{"compound": "hexagonal perovskite Cl₃NiRb", "system": "biaxial ε_∥ = -2.25%, (0001) plane", "method": "PBE", "remark": "doubtful", "m_h* (harmonic average over directions) [m₀]": 1.568}
{"compound": "BiO₃Ru", "space_group": "#161", "method": "LDA", "D(E) averaged from about 0.2 eV below to about 0.2 eV above E_F [states/eV per atom]": 0.625}
{"compound": "Fe₄O₉Ta₂", "space_group": "#165", "system": "biaxial ε_∥ = +0.75%, (0001) plane", "method": "PBE", "a-axis lattice constant [Å]": 5.251, "c [Å]": 14.23, "mass density [g/cc]": 7.127, "average nearest-neighbor distance [Å]": 2.002, "shortest bond length from Ta to its first coordination sphere [Å]": 1.923, "maximum first-shell Ta–neighbour separation r_max [Å]": 2.143, "measured": "unstrained Fe4O9Ta2 (trigonal corundum-derived, P-3c1): a = 5.232, c = 14.238 Å (296 K, powder XRD)"}
{"compound": "Pb2HfTiO6", "space_group": "R3m", "method": "LDA", "conduction-band effective mass [m₀]": 1.08}
{"compound": "AlAsIn₃Sb₃", "space_group": "#6", "system": "uniaxial [010] strain of +2.4%", "method": "PBE", "average volume per atom [Å^3/atom]": 33.2}
{"compound": "AlCo", "space_group": "#166", "system": "biaxial ε_∥ = -1%, (0001) plane", "method": "r2SCAN+rVV10", "magnetic moment per atom [Bohr magnetons per atom]": 0.84}
{"compound": "FeTe", "space_group": "#194", "method": "RPBE", "remark": "not the ground state", "D(E) averaged from about 0.2 eV below to about 0.2 eV above E_F [states/eV per atom]": 1.659, "Fermi velocity averaged over the Fermi surface [10⁵ m/s]": 1.316, "maximum local spin moment [μ_B]": 2.837, "measured": "FeTe (P4/nmm): ordered moment = 2 μB (for Fe, approximate, slightly off-stoichiometric)"}
{"compound": "MgZnCl4", "space_group": "P2/m", "method": "LDA", "m_h* (harmonic average over directions) [m₀]": 1.335}